Relaxed structures from a DFT study of interstitial Ag in CeO2 (Fm-3m)

They can include metastable forms and reference structures, such as a clean host or a free molecule. Learned potentials proposed many of the starting structures, and made any amorphous part.

A periodic cell (AgCe20O40, charge +1), relaxed in r2SCAN:
61
Lattice="-2.7188 5.4377 8.1565 8.1565 5.4377 2.7188 -8.1565 5.4377 -2.7188" pbc="T T T"
O -6.798 6.796 -1.387
O -4.09 6.794 -1.353
O -4.089 4.073 -1.329
Ce -2.718 2.717 -0.004
Ce -5.438 5.455 0.021
Ce -2.72 8.155 -0.003
O -1.348 4.074 1.323
O 1.357 4.078 1.329
O -6.768 6.776 1.338
O -1.348 6.794 1.347
O -1.346 9.517 1.346
O -4.068 4.079 1.368
O 4.065 4.079 1.367
O -4.046 6.799 1.368
O 1.36 6.797 1.384
O 4.066 6.799 1.39
O -4.043 9.511 1.368
O 1.362 9.515 1.384
Ce 0.008 2.718 2.566
Ce -2.693 5.42 2.717
Ce 2.718 5.417 2.741
Ag -8.161 8.159 2.717
Ce -5.289 8.155 2.724
Ce -0.015 8.156 2.7
Ce -2.694 10.892 2.718
O -1.377 4.097 4.046
O 6.809 6.799 4.041
O -1.379 12.214 4.045
O 1.392 4.097 4.054
O -4.05 6.795 4.073
O -1.35 6.814 4.073
O 1.363 6.814 4.084
O 4.088 6.794 4.088
O -9.549 9.533 4.098
O -6.781 9.537 4.102
O -4.054 9.515 4.075
O -1.352 9.498 4.072
O 1.362 9.498 4.083
O -4.105 12.234 4.077
Ce 0.001 5.583 5.435
Ce -2.735 8.156 5.449
Ce 2.735 8.157 5.42
Ce -0.001 10.729 5.435
Ce -5.464 10.855 5.434
Ce -2.869 13.593 5.428
O -4.088 6.795 6.781
O -1.361 6.813 6.786
O 1.352 6.815 6.796
O -4.088 9.518 6.783
O -1.362 9.497 6.786
O 1.352 9.5 6.797
O 4.053 9.515 6.796
O -4.111 12.237 6.783
O -1.384 12.213 6.814
O 1.384 12.216 6.823
Ce -2.716 10.893 8.128
Ce 0.014 8.157 8.169
Ce 2.694 10.894 8.153
Ce -0.008 13.593 8.304
O 4.043 9.511 9.501
Ce 5.439 10.857 10.847

A periodic cell (AgCe20O40, charge +3), relaxed in r2SCAN with forces of up to 0.14 eV/Å left:
61
Lattice="-2.7188 5.4377 8.1565 8.1565 5.4377 2.7188 -8.1565 5.4377 -2.7188" pbc="T T T"
O -6.786 6.795 -1.399
O -4.071 6.789 -1.353
Ce -2.719 2.719 -0.004
Ce -5.432 5.434 0.006
Ce -2.716 8.156 -0.005
O -4.066 4.051 1.336
O -1.333 4.08 1.306
O 1.377 4.087 1.317
O -1.342 6.799 1.339
O -1.368 9.524 1.346
O 4.062 4.076 1.372
O -6.715 6.758 1.352
O -4.022 6.766 1.357
O 1.344 6.785 1.399
O 4.051 6.793 1.407
O -4.054 9.493 1.372
O 1.347 9.516 1.391
Ce 0.048 2.754 2.527
Ce -2.691 5.421 2.705
Ce 2.716 5.412 2.737
Ce -5.26 8.08 2.694
Ag -8.153 8.156 2.718
Ce -0.031 8.173 2.702
Ce -2.744 10.849 2.679
O -6.988 9.31 3.904
O 1.344 4.04 4.039
O -1.376 4.16 4.054
O -4.047 6.788 4.085
O 1.352 6.801 4.079
O 4.082 6.76 4.088
O 6.794 6.792 4.126
O -1.374 6.879 4.064
O -4.147 9.52 4.074
O 1.365 9.473 4.092
O -9.591 9.556 4.077
O -1.394 9.601 4.066
O -4.008 12.23 4.075
O -1.161 12.437 4.25
Ce -0.054 5.626 5.398
Ce 2.748 8.127 5.412
Ce -2.75 8.185 5.458
Ce 0.053 10.684 5.472
Ce -5.412 10.899 5.473
Ce -2.893 13.669 5.458
O -6.796 9.52 6.744
O 1.395 6.71 6.804
O -4.091 6.823 6.815
O -1.365 6.839 6.776
O 1.373 9.431 6.806
O -1.352 9.511 6.792
O 4.046 9.523 6.784
O -4.082 9.551 6.781
O 1.368 12.149 6.815
O -4.104 12.255 6.777
O -1.352 12.274 6.836
Ce -2.724 5.44 8.143
Ce -2.717 10.9 8.132
Ce 0.03 8.138 8.167
Ce 2.692 10.889 8.165
Ce -0.049 13.557 8.345
O 4.026 9.547 9.511

A periodic cell (AgCe20O40, charge +3, atomic moments summing to 1.8 μB), relaxed in r2SCAN with forces of up to 0.11 eV/Å left:
61
Lattice="-2.7188 5.4377 8.1565 8.1565 5.4377 2.7188 -8.1565 5.4377 -2.7188" pbc="T T T"
O -4.069 4.085 -1.355
O -6.778 6.794 -1.35
Ce -2.703 2.721 -0.003
Ce -5.409 5.437 0.002
Ce -2.702 8.159 -0.003
O -4.056 4.072 1.342
O -1.322 4.091 1.286
O -1.338 6.807 1.334
O -1.345 9.533 1.349
O 1.373 9.525 1.344
O 1.384 4.091 1.358
O 4.09 4.073 1.379
O -4.061 6.788 1.356
O 1.368 6.789 1.355
O 4.074 6.788 1.428
O -4.053 9.512 1.379
O -6.817 6.839 1.453
Ce 0.003 2.755 2.538
Ce -2.686 5.433 2.705
Ce 2.746 5.423 2.736
Ag -8.14 8.159 2.716
Ce -0.005 8.174 2.687
Ce -2.696 10.881 2.71
Ce -5.241 8.123 2.759
O -1.403 4.164 3.996
O -6.822 9.41 4.043
O -9.463 9.478 3.979
O 1.297 4.038 4.12
O -4.006 6.799 4.09
O 1.385 6.801 4.054
O 4.107 6.777 4.093
O 6.821 6.796 4.068
O -1.327 6.877 4.072
O -4.058 9.526 4.086
O 1.389 9.516 4.061
O -1.345 9.555 4.076
O -4.066 12.229 4.065
O -1.301 12.347 4.108
Ce -0.016 5.628 5.403
Ce 2.752 8.144 5.407
Ce -5.427 10.874 5.441
Ce -2.882 13.633 5.392
Ce -2.72 8.174 5.463
Ce 0.048 10.69 5.466
O -1.264 12.28 6.749
O -4.068 6.81 6.809
O -1.357 6.803 6.809
O 1.378 6.763 6.794
O 1.361 9.442 6.798
O -4.074 9.541 6.776
O -1.352 9.516 6.815
O 4.039 9.519 6.78
O -6.778 12.222 6.801
O -4.071 12.243 6.77
O 1.436 12.155 6.874
Ce -2.715 5.442 8.149
Ce -2.713 10.895 8.133
Ce 0.038 8.144 8.182
Ce 2.719 10.886 8.164
Ce 0.031 13.563 8.332
O 4.094 9.53 9.513

A periodic cell (AgCe20O40, charge -1), relaxed in r2SCAN:
61
Lattice="-2.7188 5.4377 8.1565 8.1565 5.4377 2.7188 -8.1565 5.4377 -2.7188" pbc="T T T"
O -6.798 6.796 -1.389
O -4.092 6.796 -1.356
O -4.085 4.073 -1.328
Ce -2.717 2.717 -0.003
Ce -5.438 5.453 0.02
Ce -2.719 8.155 -0.003
O -1.351 4.073 1.322
O 1.357 4.078 1.328
O -6.76 6.77 1.332
O -1.346 6.796 1.35
O -1.345 9.515 1.349
O -4.071 4.077 1.37
O 4.063 4.077 1.365
O -4.044 6.799 1.365
O 1.361 6.796 1.385
O 4.07 6.799 1.391
O -4.042 9.511 1.365
O 1.362 9.515 1.385
Ce 0.007 2.718 2.574
Ce -2.694 5.42 2.717
Ce 2.718 5.419 2.74
Ag -8.161 8.158 2.717
Ce -5.297 8.155 2.724
Ce -0.012 8.156 2.702
Ce -2.695 10.891 2.717
O -1.384 4.103 4.039
O 1.397 4.102 4.049
O 6.805 6.8 4.041
O -1.384 12.208 4.038
O -4.049 6.795 4.073
O -1.35 6.816 4.073
O 1.362 6.815 4.084
O 4.085 6.796 4.09
O -9.555 9.539 4.103
O -6.774 9.543 4.11
O -4.052 9.515 4.074
O -1.352 9.496 4.073
O 1.362 9.496 4.083
O -4.106 12.234 4.077
Ce 0.001 5.576 5.434
Ce -2.734 8.156 5.447
Ce 2.733 8.157 5.423
Ce 0 10.737 5.434
Ce -5.462 10.857 5.434
Ce -2.862 13.593 5.428
O -4.085 6.796 6.779
O -1.361 6.815 6.786
O 1.351 6.817 6.796
O -4.085 9.516 6.78
O -1.362 9.495 6.786
O 1.351 9.498 6.797
O 4.051 9.515 6.796
O -4.112 12.238 6.786
O -1.393 12.206 6.82
O 1.389 12.211 6.83
Ce -2.717 10.891 8.13
Ce 0.012 8.157 8.168
Ce 2.696 10.891 8.153
Ce -0.006 13.593 8.296
O 4.043 9.511 9.505
Ce 5.438 10.859 10.849

A periodic cell (AgCe20O40, atomic moments summing to 1 μB), relaxed in r2SCAN:
61
Lattice="-2.7188 5.4377 8.1565 8.1565 5.4377 2.7188 -8.1565 5.4377 -2.7188" pbc="T T T"
O -6.798 6.796 -1.391
O -4.092 6.795 -1.354
O -4.087 4.074 -1.326
Ce -2.718 2.718 -0.002
Ce -5.44 5.455 0.024
Ce -2.718 8.155 -0.003
O -1.35 4.075 1.321
O 1.359 4.078 1.327
O -6.763 6.773 1.335
O -1.346 6.796 1.349
O -1.345 9.515 1.348
O -4.07 4.078 1.37
O 4.064 4.078 1.366
O -4.042 6.799 1.366
O 1.361 6.795 1.386
O 4.069 6.799 1.393
O -4.041 9.512 1.366
O 1.362 9.516 1.386
Ce 0.008 2.718 2.569
Ce -2.693 5.418 2.718
Ce 2.717 5.418 2.743
Ag -8.158 8.157 2.716
Ce -5.291 8.155 2.724
Ce -0.014 8.156 2.699
Ce -2.693 10.894 2.718
O -1.381 4.101 4.041
O 6.807 6.798 4.039
O -1.381 12.21 4.041
O 1.394 4.1 4.052
O -4.048 6.795 4.073
O -1.351 6.816 4.073
O 1.362 6.816 4.084
O 4.087 6.796 4.089
O -9.552 9.537 4.098
O -6.776 9.54 4.108
O -4.05 9.516 4.075
O -1.351 9.495 4.073
O 1.362 9.495 4.084
O -4.107 12.233 4.076
Ce 0.001 5.58 5.435
Ce -2.736 8.156 5.449
Ce 2.736 8.156 5.421
Ce 0 10.733 5.434
Ce -5.463 10.856 5.432
Ce -2.867 13.593 5.427
O -4.087 6.796 6.78
O -1.361 6.816 6.786
O 1.351 6.817 6.796
O -4.087 9.516 6.781
O -1.361 9.495 6.785
O 1.351 9.496 6.796
O 4.05 9.516 6.795
O -4.114 12.237 6.785
O -1.392 12.209 6.816
O 1.383 12.212 6.829
Ce -2.717 10.893 8.128
Ce 0.014 8.156 8.169
Ce 2.694 10.893 8.151
Ce -0.009 13.593 8.301
O 4.041 9.513 9.503
Ce 5.44 10.856 10.847

A periodic cell (AgCe20O40, charge +2, atomic moments summing to 0.9 μB), relaxed in r2SCAN:
61
Lattice="-2.7188 5.4377 8.1565 8.1565 5.4377 2.7188 -8.1565 5.4377 -2.7188" pbc="T T T"
O -6.792 6.796 -1.392
O -4.081 6.784 -1.357
Ce -2.719 2.718 -0.003
Ce -5.436 5.441 0.015
Ce -2.719 8.156 -0.003
O -1.34 4.079 1.313
O 1.367 4.083 1.315
O -6.725 6.769 1.348
O -1.343 6.8 1.341
O -4.066 4.062 1.351
O 4.062 4.074 1.372
O -4.03 6.783 1.36
O 1.352 6.791 1.398
O 4.059 6.795 1.4
O -4.039 9.508 1.379
O -1.357 9.528 1.351
O 1.354 9.515 1.386
Ce 0.035 2.744 2.545
Ce -2.692 5.425 2.712
Ce 2.715 5.412 2.741
Ce -5.272 8.115 2.706
Ag -8.156 8.156 2.716
Ce -0.021 8.167 2.702
Ce -2.709 10.881 2.708
O 1.371 4.067 4.03
O -1.376 4.15 4.047
O -6.903 9.397 3.987
O -4.049 6.795 4.079
O 1.357 6.808 4.086
O 4.09 6.774 4.094
O 6.801 6.798 4.092
O -1.359 6.859 4.068
O -9.587 9.543 4.083
O -4.103 9.521 4.075
O 1.361 9.485 4.092
O -1.375 9.562 4.069
O -4.053 12.227 4.075
O -1.252 12.352 4.164
Ce -0.032 5.602 5.41
Ce 2.743 8.139 5.418
Ce -5.447 10.868 5.442
Ce -2.884 13.634 5.445
Ce -2.742 8.172 5.452
Ce 0.033 10.71 5.459
O 1.374 6.75 6.801
O -4.09 6.811 6.8
O -1.36 6.827 6.778
O -6.8 9.513 6.778
O -4.089 9.537 6.775
O -1.357 9.504 6.784
O 1.359 9.452 6.801
O 4.049 9.517 6.791
O -4.117 12.241 6.771
O -1.371 12.244 6.84
O 1.376 12.161 6.822
Ce -2.721 5.433 8.136
Ce -2.715 10.9 8.129
Ce 0.021 8.144 8.168
Ce 2.692 10.886 8.157
Ce -0.035 13.567 8.324
O 4.031 9.528 9.51

A periodic cell (AgCe39O78, charge +1), relaxed in r2SCAN:
118
Lattice="-8.1565 5.4377 8.1565 -8.1565 -8.1565 5.4377 8.1565 5.4377 8.1565" pbc="T T T"
O -1.362 -1.357 1.364
Ce -2.72 0.004 2.722
O -4.074 -4.078 4.078
O -4.08 -1.386 4.084
O -1.361 -1.36 4.084
O -4.051 1.336 4.051
O -1.329 1.361 4.081
O 1.367 1.359 4.076
Ce -5.438 -5.422 5.445
Ce -2.705 -2.734 5.443
Ce -5.438 -0.151 5.439
Ce 0.017 -0.017 5.444
Ag -5.439 2.719 5.438
Ce -2.566 2.719 5.438
Ce 2.719 2.719 5.438
O -6.795 -6.801 6.793
O -6.797 -4.089 6.799
O -4.078 -4.089 6.799
O -6.796 -1.392 6.796
O -4.079 -1.392 6.795
O -1.357 -1.363 6.8
O -6.825 1.33 6.822
O -4.052 1.332 6.823
O -1.328 1.362 6.796
O 1.367 1.358 6.798
O -6.826 4.102 6.826
O -4.052 4.103 6.825
O -1.329 4.078 6.795
O 1.367 4.078 6.798
O 4.069 4.078 6.799
Ce -8.139 -5.444 8.14
Ce 2.719 5.42 8.14
Ce -5.438 -2.735 8.174
Ce -8.156 0.002 8.152
Ce -2.72 0.003 8.153
Ce 0.017 2.725 8.173
Ce -2.72 5.434 8.154
Ce -5.438 2.719 8.309
O -9.484 -4.081 9.517
O -6.789 -4.077 9.516
O -4.086 -4.077 9.516
O -9.514 -1.356 9.514
O -6.794 -1.355 9.512
O -4.081 -1.355 9.513
O -1.362 -1.356 9.513
O -9.514 1.365 9.517
O -6.797 1.365 9.544
O -4.08 1.365 9.544
O -1.362 1.365 9.517
O 1.359 1.37 9.514
O -6.796 4.077 9.548
O -4.08 4.076 9.549
O -1.357 4.081 9.519
O 1.362 4.082 9.521
O 4.076 4.082 9.52
Ce -8.139 -2.702 10.869
Ce -2.737 -2.702 10.87
Ce -10.861 0.015 10.87
Ce -5.438 -0.008 10.891
Ce -0.014 0.015 10.87
Ce -8.171 2.724 10.891
Ce -2.705 2.724 10.891
Ce 2.718 2.703 10.868
Ce 0.001 5.442 10.878
Ce -5.438 5.455 10.892
O -9.518 -1.359 12.229
O -6.798 -1.361 12.224
O -4.078 -1.361 12.224
O -1.358 -1.358 12.229
O -12.236 -1.331 12.23
O -9.516 1.359 12.235
O -6.801 1.359 12.234
O -4.074 1.359 12.236
O -1.359 1.359 12.234
O 1.355 1.359 12.235
O -6.798 4.08 12.246
O -4.078 4.079 12.245
O -1.358 4.077 12.241
O 1.361 4.051 12.24
O -4.087 6.797 12.233
O -1.392 6.798 12.236
O 1.331 6.773 12.207
Ce -8.171 -0.005 13.579
Ce -2.705 -0.005 13.579
Ce -5.438 2.726 13.578
Ce -0.014 2.703 13.6
Ce -2.737 5.421 13.6
Ce -0.154 8.156 13.594
O -12.237 -1.364 14.948
O -6.795 -1.358 14.92
O -4.08 -1.358 14.922
O -1.357 -1.362 14.949
O -6.796 1.354 14.926
O -4.08 1.354 14.926
O -9.518 -1.362 14.95
O -9.514 1.353 14.953
O -1.362 1.354 14.953
O -6.794 4.074 14.957
O -4.081 4.074 14.957
O -1.361 4.075 14.955
O -4.086 6.796 14.953
O -1.392 6.799 14.953
O -1.392 9.515 14.951
Ce -5.437 0 16.161
Ce -10.893 -0.006 16.296
Ce -8.155 2.716 16.317
Ce -2.72 2.717 16.317
Ce -5.438 5.454 16.296
Ce -2.737 8.162 16.33
Ce 0.001 10.871 16.31
O -6.824 1.387 17.647
O -4.051 1.389 17.648
O -9.548 1.357 17.674
O -6.796 4.111 17.675
O -4.079 4.111 17.674
O -4.078 6.808 17.671
Ce -5.438 2.87 19.031
O -6.795 4.105 20.385

A periodic cell (AgCe39O78, charge +3, atomic moments summing to 1.8 μB), relaxed in r2SCAN:
118
Lattice="-8.1565 5.4377 8.1565 -8.1565 -8.1565 5.4377 8.1565 5.4377 8.1565" pbc="T T T"
O -1.363 -1.345 1.361
Ce -2.704 -0.019 2.71
O -4.075 -4.086 4.076
O -4.059 -1.366 4.081
O -1.353 -1.368 4.067
O -1.356 1.343 4.074
O 1.36 1.36 4.069
O -4.115 1.395 4.175
Ce -5.441 -5.421 5.445
Ce -2.697 -2.748 5.441
Ce 0.031 -0.024 5.435
Ag -5.437 2.719 5.438
Ce 2.719 2.719 5.438
Ce -5.402 -0.191 5.477
Ce -2.528 2.683 5.475
O -6.76 4.043 6.701
O -6.806 -6.797 6.788
O -6.801 -4.081 6.801
O -4.086 -4.107 6.798
O -6.804 -1.363 6.819
O -4.076 -1.432 6.806
O -1.355 -1.366 6.79
O -6.703 1.397 6.757
O -1.286 1.355 6.802
O 1.39 1.359 6.794
O -4.114 3.986 6.759
O -1.354 4.08 6.821
O 1.363 4.079 6.806
O 4.078 4.079 6.807
O -3.998 1.278 6.88
Ce -8.143 -5.438 8.146
Ce -5.444 -2.746 8.19
Ce -8.17 -0.012 8.171
Ce -2.707 -0.012 8.172
Ce 0.032 2.721 8.182
Ce 2.72 5.417 8.15
Ce -5.402 2.687 8.345
O -9.529 -4.081 9.526
O -6.817 -4.08 9.523
O -4.109 -4.078 9.52
O -9.514 -1.353 9.502
O -6.812 -1.36 9.527
O -4.09 -1.359 9.531
O -1.363 -1.352 9.524
O -6.801 1.346 9.507
O -9.512 1.358 9.505
O -1.356 1.375 9.528
O 1.367 1.388 9.516
O -6.795 4.078 9.499
O -4.059 4.081 9.518
O -1.343 4.097 9.535
O 1.365 4.089 9.534
O 4.087 4.079 9.525
O -4.075 1.36 9.589
Ce -8.144 -2.707 10.879
Ce -2.749 -2.694 10.879
Ce -10.868 0.013 10.868
Ce -5.441 -0.018 10.907
Ce -0.021 0.03 10.873
Ce -8.167 2.72 10.879
Ce -2.697 2.721 10.904
Ce 2.723 2.703 10.868
Ce -0.011 5.425 10.865
Ce -5.439 5.458 10.882
O -12.244 -1.366 12.222
O -9.531 -1.362 12.225
O -6.804 -1.366 12.244
O -1.365 -1.35 12.246
O -9.518 1.353 12.222
O -6.804 1.361 12.204
O -1.358 1.366 12.248
O 1.357 1.367 12.238
O -6.79 4.08 12.218
O -4.072 4.085 12.226
O -1.345 4.081 12.245
O 1.369 4.086 12.248
O -4.081 6.796 12.226
O -1.364 6.796 12.212
O -4.085 -1.361 12.252
O -4.072 1.358 12.266
O 1.395 6.89 12.273
Ce -10.864 -2.705 13.605
Ce -0.014 -2.7 13.603
Ce -8.178 -0.002 13.566
Ce -2.708 -0.001 13.59
Ce -5.434 2.736 13.563
Ce -0.007 2.706 13.602
Ce -2.731 5.426 13.591
Ce -0.19 8.193 13.557
O -12.24 -1.371 14.936
O -9.532 -1.377 14.935
O -9.519 1.345 14.943
O -6.8 1.359 14.881
O -6.784 4.079 14.94
O -4.063 4.08 14.943
O -4.059 6.801 14.947
O -1.346 6.8 14.944
O -6.817 -1.361 14.952
O -4.08 -1.359 14.971
O -1.355 -1.373 14.952
O -4.074 1.372 14.962
O -1.364 1.361 14.964
O -1.362 4.073 14.968
O -1.363 9.532 14.958
Ce -5.473 0.033 16.125
Ce -10.907 -0.001 16.289
Ce -8.168 2.731 16.298
Ce -2.705 2.732 16.299
Ce -5.432 5.465 16.28
Ce -2.732 8.157 16.324
O -6.876 1.441 17.59
O -4.171 1.322 17.713
O -9.589 1.364 17.669
O -4.071 4.082 17.651
O -6.799 4.151 17.664
O -4.074 6.8 17.669
Ce -5.473 2.91 18.993
O -6.816 4.085 20.388

A periodic cell (AgCe39O78, charge +2, atomic moments summing to 0.9 μB), relaxed in r2SCAN:
118
Lattice="-8.1565 5.4377 8.1565 -8.1565 -8.1565 5.4377 8.1565 5.4377 8.1565" pbc="T T T"
O -1.368 -1.358 1.369
Ce -2.711 -0.004 2.719
O -4.075 -4.106 4.076
O -4.076 -1.404 4.092
O -1.359 -1.37 4.086
O -4.01 1.334 4.063
O -1.303 1.348 4.068
O 1.389 1.357 4.07
Ce -5.434 -5.424 5.444
Ce -2.7 -2.749 5.445
Ce 0.03 -0.023 5.439
Ag -5.438 2.719 5.438
Ce -2.545 2.684 5.408
Ce 2.719 2.719 5.438
Ce -5.403 -0.173 5.468
O -4.176 3.979 6.704
O -6.786 -6.804 6.785
O -6.791 -4.091 6.797
O -4.074 -4.102 6.801
O -6.788 -1.39 6.806
O -4.067 -1.415 6.807
O -1.35 -1.371 6.8
O -4.057 1.291 6.813
O -1.322 1.354 6.787
O 1.369 1.361 6.794
O -6.865 4.104 6.812
O -1.386 4.077 6.803
O 1.34 4.078 6.801
O 4.05 4.081 6.805
O -6.808 1.35 6.853
Ce -8.128 -5.442 8.135
Ce 2.714 5.42 8.148
Ce -5.439 -2.744 8.183
Ce -8.161 -0.002 8.164
Ce -2.716 -0.008 8.157
Ce 0.012 2.723 8.169
Ce -5.468 2.691 8.329
O -9.485 -4.088 9.512
O -6.792 -4.079 9.52
O -4.087 -4.079 9.518
O -9.52 -1.362 9.515
O -6.804 -1.363 9.527
O -4.088 -1.356 9.52
O -1.368 -1.348 9.513
O -9.523 1.359 9.52
O -4.089 1.361 9.545
O -1.369 1.375 9.511
O 1.355 1.383 9.512
O -6.8 4.07 9.548
O -4.072 4.08 9.492
O -1.353 4.097 9.523
O 1.349 4.088 9.525
O 4.068 4.085 9.527
O -6.81 1.352 9.559
Ce -8.147 -2.708 10.874
Ce -2.748 -2.695 10.874
Ce -10.865 0.007 10.869
Ce -5.441 -0.013 10.902
Ce -0.018 0.03 10.868
Ce -8.177 2.72 10.898
Ce -2.709 2.723 10.883
Ce 2.715 2.706 10.868
Ce -0.009 5.43 10.867
Ce -5.433 5.456 10.884
O -12.233 -1.389 12.232
O -9.522 -1.365 12.239
O -4.083 -1.361 12.23
O -1.359 -1.348 12.226
O -9.518 1.349 12.24
O -6.803 1.357 12.241
O -4.072 1.362 12.228
O -1.358 1.37 12.229
O 1.357 1.387 12.237
O -6.792 4.08 12.24
O -4.072 4.083 12.218
O -1.353 4.084 12.23
O 1.358 4.108 12.237
O -4.059 6.797 12.23
O -1.333 6.798 12.229
O -6.803 -1.364 12.251
O 1.458 6.897 12.328
Ce -10.866 -2.711 13.602
Ce -0.007 -2.715 13.594
Ce -8.166 -0.004 13.586
Ce -2.698 -0.001 13.572
Ce -5.434 2.732 13.567
Ce -0.009 2.712 13.6
Ce -2.728 5.426 13.595
Ce -0.174 8.191 13.624
O -12.224 -1.369 14.944
O -9.522 -1.378 14.946
O -4.076 -1.351 14.921
O -1.35 -1.361 14.944
O -6.786 1.358 14.924
O -4.065 1.368 14.91
O -1.352 1.36 14.949
O -6.787 4.076 14.95
O -4.071 4.082 14.942
O -4.083 6.799 14.949
O -6.803 -1.361 14.977
O -9.506 1.344 14.958
O -1.355 4.081 14.954
O -1.391 6.807 14.957
O -1.415 9.527 14.964
Ce -5.407 0.028 16.141
Ce -10.888 -0.004 16.3
Ce -8.159 2.727 16.312
Ce -2.714 2.721 16.305
Ce -5.436 5.463 16.286
Ce -2.747 8.161 16.334
O -4.067 1.37 17.616
O -9.554 1.365 17.683
O -6.819 1.428 17.656
O -6.807 4.134 17.662
O -4.086 4.109 17.663
O -4.084 6.81 17.672
Ce -5.472 2.892 19.001
O -6.799 4.123 20.377

A periodic cell (AgCe20O40, charge +3, net moment 2 μB), relaxed in HSE06 with forces of up to 0.21 eV/Å left:
61
Lattice="-2.7188 5.4377 8.1565 8.1565 5.4377 2.7188 -8.1565 5.4377 -2.7188" pbc="T T T"
O -4.07 4.086 -1.354
O -6.781 6.795 -1.333
Ce -0.008 0.012 0
Ce -2.703 2.721 -0.004
Ce -5.397 5.429 -0.005
Ce -2.702 8.159 -0.003
O -4.049 4.065 1.342
O -1.309 4.084 1.266
O -4.07 6.787 1.342
O -1.339 6.807 1.335
O 1.364 6.788 1.348
O 1.376 9.523 1.327
O 1.387 4.092 1.365
O 4.091 4.073 1.378
O 4.061 6.796 1.447
O -4.064 9.508 1.38
O -1.352 9.537 1.353
O -6.826 6.841 1.497
Ce 0.002 2.763 2.528
Ce -2.682 5.431 2.706
Ce 2.753 5.427 2.734
Ag -8.14 8.159 2.716
Ce -0.008 8.184 2.674
Ce -2.708 10.876 2.703
Ce -5.224 8.11 2.768
O -9.454 9.477 3.935
O -1.437 4.208 3.958
O 1.393 6.8 4.048
O -6.82 9.358 4.043
O 1.258 4.032 4.129
O -3.984 6.809 4.079
O 4.112 6.77 4.1
O 6.821 6.795 4.066
O -1.303 6.909 4.084
O -4.059 9.528 4.084
O 1.396 9.516 4.055
O -1.341 9.583 4.077
O -4.065 12.228 4.067
O -1.303 12.397 4.107
Ce -0.019 5.644 5.395
Ce 2.758 8.132 5.4
Ce -5.415 10.879 5.448
Ce -2.899 13.646 5.383
Ce -2.726 8.186 5.468
Ce 0.053 10.675 5.474
O -1.224 12.286 6.74
O 1.374 6.735 6.793
O -4.073 6.815 6.809
O -1.363 6.802 6.815
O 1.336 9.409 6.785
O -4.078 9.548 6.77
O -1.361 9.518 6.822
O 4.017 9.509 6.791
O -6.771 12.219 6.798
O -4.06 12.248 6.77
O 1.47 12.111 6.912
Ce -2.721 10.893 8.135
Ce 0.041 8.134 8.195
Ce 2.714 10.887 8.164
Ce 0.032 13.555 8.343
O 4.103 9.531 9.527

A periodic cell (AgCe20O40, charge +2, net moment 1 μB), relaxed in HSE06:
61
Lattice="-2.7188 5.4377 8.1565 8.1565 5.4377 2.7188 -8.1565 5.4377 -2.7188" pbc="T T T"
O -6.801 6.8 -1.399
O -4.084 6.785 -1.35
Ce -2.719 2.718 -0.003
Ce -5.438 5.45 0.024
Ce -2.719 8.156 -0.003
O -1.334 4.074 1.309
O 1.362 4.078 1.306
O -6.714 6.765 1.347
O -1.337 6.798 1.338
O -1.353 9.526 1.344
O -4.066 4.064 1.351
O 4.056 4.076 1.375
O -4.02 6.788 1.366
O 1.357 6.795 1.407
O 4.053 6.8 1.404
O -4.037 9.499 1.384
O 1.364 9.512 1.393
Ce 0.037 2.746 2.532
Ce -2.68 5.416 2.715
Ce 2.709 5.404 2.746
Ce -5.264 8.106 2.706
Ag -8.156 8.156 2.716
Ce -0.024 8.172 2.698
Ce -2.716 10.876 2.697
O 1.373 4.066 4.017
O -1.375 4.169 4.045
O -6.912 9.386 3.979
O -4.045 6.797 4.071
O 1.354 6.809 4.094
O 4.085 6.769 4.093
O 6.797 6.798 4.093
O -1.353 6.872 4.069
O -9.599 9.546 4.085
O -4.113 9.52 4.074
O 1.358 9.482 4.101
O -1.38 9.573 4.062
O -4.043 12.229 4.077
O -1.244 12.364 4.172
Ce -0.033 5.618 5.408
Ce 2.75 8.134 5.416
Ce -2.893 13.643 5.444
Ce -2.75 8.178 5.454
Ce 0.033 10.693 5.462
Ce -5.441 10.873 5.454
O 1.38 6.738 6.807
O -4.091 6.81 6.8
O -1.358 6.829 6.768
O 1.354 9.439 6.8
O -6.797 9.514 6.776
O -4.085 9.542 6.776
O -1.353 9.503 6.775
O 4.045 9.514 6.798
O 1.374 12.142 6.824
O -4.119 12.25 6.767
O -1.373 12.245 6.853
Ce -2.709 10.907 8.124
Ce 0.025 8.139 8.171
Ce 2.68 10.895 8.155
Ce -0.037 13.565 8.338
O 4.021 9.524 9.503
Ce 5.438 10.862 10.846

A periodic cell (AgCe20O40, charge +1), relaxed in HSE06:
61
Lattice="-2.7188 5.4377 8.1565 8.1565 5.4377 2.7188 -8.1565 5.4377 -2.7188" pbc="T T T"
O -6.805 6.801 -1.395
O -4.097 6.792 -1.353
O -4.089 4.067 -1.323
Ce -2.717 2.717 -0.001
Ce -5.442 5.462 0.03
Ce -2.719 8.155 -0.004
O -1.347 4.069 1.317
O 1.35 4.074 1.322
O -6.757 6.769 1.328
O -1.342 6.792 1.347
O -1.341 9.519 1.346
O -4.068 4.082 1.374
O 4.059 4.081 1.368
O -4.04 6.806 1.369
O 1.369 6.8 1.392
O 4.066 6.805 1.396
O -4.037 9.506 1.369
O 1.369 9.512 1.39
Ce 0.006 2.718 2.55
Ce -2.685 5.411 2.721
Ce 2.714 5.41 2.75
Ag -8.157 8.157 2.716
Ce -5.273 8.156 2.722
Ce -0.014 8.156 2.697
Ce -2.686 10.902 2.721
O -1.387 4.104 4.035
O 1.401 4.103 4.046
O 6.81 6.804 4.036
O -1.388 12.207 4.035
O -4.044 6.8 4.065
O -1.343 6.816 4.074
O 1.361 6.815 4.092
O 4.088 6.792 4.094
O -9.558 9.541 4.105
O -6.77 9.543 4.115
O -4.046 9.511 4.067
O -1.344 9.496 4.073
O 1.361 9.495 4.092
O -4.112 12.238 4.084
Ce 0 5.595 5.435
Ce -2.738 8.156 5.449
Ce 2.738 8.157 5.421
Ce 0 10.716 5.434
Ce -5.472 10.849 5.429
Ce -2.885 13.593 5.429
O -4.089 6.792 6.775
O -1.36 6.815 6.777
O 1.343 6.817 6.794
O -4.088 9.52 6.776
O -1.362 9.495 6.778
O 1.343 9.498 6.795
O 4.046 9.511 6.804
O -4.118 12.243 6.782
O -1.397 12.206 6.822
O 1.389 12.209 6.835
Ce -2.713 10.902 8.12
Ce 2.686 10.899 8.149
Ce 0.015 8.156 8.171
Ce -0.008 13.594 8.32
O 4.038 9.506 9.501
Ce 5.443 10.849 10.839
